{"compound": "monoclinic GeSiN2O", "space_group": "P2_1", "method": "HSE06@PBE", "calculated minimum direct energy gap [eV]": 5.416}
{"compound": "Al3InGa4As8", "space_group": "P3m1", "method": "r2SCAN", "remark": "doubtful: it includes the strain energy of another functional's geometry", "ΔE_mix vs. P3m1 InGaAs2 and P3m1 AlGaAs2 [meV atom⁻¹]": -0.228}
{"compound": "orthorhombic nickel monogermanide(1 0 0)", "system": "10.8 Å film", "method": "PBE", "electron work function [eV]": 4.6}
{"compound": "β-Sn3N4", "space_group": "P63/m", "system": "(0001) surface, 8.6 Å film", "expt.": "Sn3N4 (Fd-3m): ionisation energy 5.9 eV (film)", "method": "PBEsol", "VBM depth below vacuum [eV]": 5.8}
{"compound": "Mg3ZnO4", "space_group": "R-3m", "method": "PET-OMat-S (machine-learned potential)", "V/N [A^3/atom]": 10}
{"compound": "zinc-blende SiGe", "space_group": "F-43m", "expt.": "Si0.5Ge0.5 (alloy, amorphous): optical gap 1.43 eV (film, hydrogenated a-Si,Ge:H, about 50 at.% Ge, magnetron sputtered, Tauc plot)", "method": "HSE06", "calculated bandgap [eV]": 1.1}
{"compound": "monoclinic Ge5SiP6", "space_group": "Cm", "system": "nanosheet, 1 layer", "method": "PBE+D3(BJ)", "electron affinity χ [eV]": 4.0}
{"compound": "rhombohedral ordered Ga0.5In0.5N(10-10)", "space_group": "R-3m", "system": "5.4 Å film", "method": "PBEsol", "mean nearest-neighbour distance [Å]": 1.953, "extent of the slab's atomic coordinates along the surface normal [Å]": 6.639, "shortest interatomic distance [Å]": 1.831}
{"compound": "CsCl-type caesium bromide(1 1 0)", "space_group": "Pm-3m", "system": "6.0 Å film", "expt.": "bulk CsBr (Pm-3m): band gap 7.3 eV", "method": "HSE06@PBE", "calculated minimum direct energy gap [eV]": 5.032}
{"compound": "ordered Sn0.5Ge0.5C", "system": "nanosheet", "method": "PBE", "electron affinity χ [eV]": 2.8}
{"compound": "antifluorite dipotassium telluride", "system": "substitutional Sb on the Te site, 1 in 8", "method": "r2SCAN", "maximum spin magnetic moment on a single atom [μB]": 0.297}
{"compound": "InGaSSe", "space_group": "R3m", "system": "sheet, 1 layer", "method": "PBE0@PBE", "VBM depth below vacuum [eV]": 6.8}
{"compound": "tetragonal NiFe2(1 1 0)", "space_group": "I4/mmm", "system": "8.6 Å film", "method": "PBEsol", "electron work function [eV]": 4.6}
{"compound": "triclinic ordered Mg0.5Cd0.5HfRe2Fe2", "space_group": "P1", "method": "AM05", "remark": "doubtful: it includes the strain energy of another functional's geometry", "ΔE_mix vs. Pm MgHfRe2Fe2 and Pm CdHfRe2Fe2 [meV atom⁻¹]": -1.626}
{"compound": "cubic rhenium(VI) oxide", "system": "substitutional Cl on the O site, 1 in 24", "method": "PBE", "remark": "doubtful", "DOS within ~0.4 eV of EF [states/eV per atom]": 0.283}
{"compound": "tetragonal WGeSi", "space_group": "I4mm", "system": "substitutional Ga on the Ge site, 1 in 9", "method": "PET-MAD-S 1.6 (machine-learned potential)", "ΔE_sub [eV]": -0.3}
{"compound": "orthorhombic ordered Sn0.5Si0.5O2(0 1 0)", "space_group": "Cmmm", "system": "9.8 Å film", "method": "r2SCAN+rVV10", "remark": "doubtful: it includes the strain energy of another functional's geometry", "E_surf [J/m2]": 1.8}
{"compound": "tetragonal BiSc2O4Br", "space_group": "P4/mmm", "method": "PBEsol", "harmonic average of the effective mass of holes over crystal directions [m_0]": 1.228, "modulus of rigidity (Hill average) [GPa]": 23.07, "Hill-averaged Young's modulus [GPa]": 64.34, "elastic stiffness coefficient c11 [GPa]": 163.3, "elastic stiffness coefficient c12 [GPa]": 90.11}
{"compound": "chalcopyrite copper indium selenide", "space_group": "I-42d", "expt.": "shear modulus 21.81 GPa (polycrystal, 295 K, from pulse-echo speeds of sound), Young's modulus 68.8 GPa (chalcopyrite, ultrasound)", "method": "r2SCAN+rVV10", "modulus of rigidity (Hill average) [GPa]": 22.86, "Hill-averaged Young's modulus [GPa]": 61.36, "elastic stiffness coefficient c11 [GPa]": 82.33, "elastic stiffness coefficient c12 [GPa]": 55.68, "elastic stiffness coefficient c13 [GPa]": 55.94, "elastic stiffness coefficient c33 [GPa]": 83.28}
{"compound": "hexagonal TaSSe", "space_group": "P6_3mc", "system": "neutral Ta vacancy, 24-atom cell, from the pure elements", "method": "rev-vdW-DF2", "remark": "doubtful: it includes the strain energy of another functional's geometry", "defect formation enthalpy ΔHf [eV]": 4.3}
{"compound": "orthorhombic CuCsCl2Br", "space_group": "Cmcm", "method": "PET-OMat-S (machine-learned potential)", "V/N [A^3/atom]": 31}
{"compound": "trigonal PtSeTe", "space_group": "P3m1", "system": "nanosheet, 1 layer", "method": "r2SCAN+D3(BJ)-ATM", "energy of cleavage [J/m2]": 0.4}
{"compound": "TaGe2", "space_group": "P6222", "system": "(0001) surface, 17.9 Å film", "method": "PBEsol", "mean nearest-neighbour distance [Å]": 2.618, "extent of the slab's atomic coordinates along the surface normal [Å]": 16.14, "shortest interatomic distance [Å]": 2.544}
{"compound": "monoclinic Ga3In3Se4Te2", "space_group": "Cm", "system": "nanosheet, 1 layer", "method": "revTPSS", "electron affinity χ [eV]": 4.0}
{"compound": "BiSb3S3Te3", "system": "nanosheet", "method": "LAK", "calculated largest spacing between adjacent energy levels near the Fermi level [eV]": 1.038, "calculated gap between the highest occupied and lowest unoccupied levels [eV]": 1.038}
{"compound": "tetragonal HfGeSi2O8", "space_group": "I-4m2", "method": "PBEsol", "harmonic average of the effective mass of holes over crystal directions [m_0]": 2.066}
{"compound": "monoclinic ordered Na0.5Li0.5YSe2(0 1 0)", "space_group": "C2/m", "system": "10.1 Å film", "method": "HSE06@PBE", "calculated bandgap [eV]": 2.5}
{"compound": "monoclinic BiSb5Te9", "space_group": "Cm", "system": "nanosheet, 1 layer", "method": "r2SCAN+D3(BJ)", "electron effective mass [m_0]": 0.11}
{"compound": "sellaite (magnesium difluoride)", "system": "(1 1 0) surface, 13.1 Å film", "method": "PBE", "remark": "doubtful: it includes the strain energy of another functional's geometry", "E_surf [J/m2]": 0.6}
{"compound": "3R-WS2", "space_group": "R3m", "system": "sheet, 2 layers", "method": "r2SCAN+D3(BJ)-ATM", "energy of cleavage [J/m2]": 0.3}
{"compound": "pyrochlore Mn2Y2O7", "system": "neutral Y vacancy, 44-atom cell", "method": "PBEsol", "total spin magnetic moment of the cell [μB]": 21, "maximum spin magnetic moment on a single atom [μB]": 2.408}
{"compound": "hcp copper", "system": "neutral H interstitial defect, 36-atom cell", "method": "PBE", "greatest distance moved by any host atom [Å]": 0.040}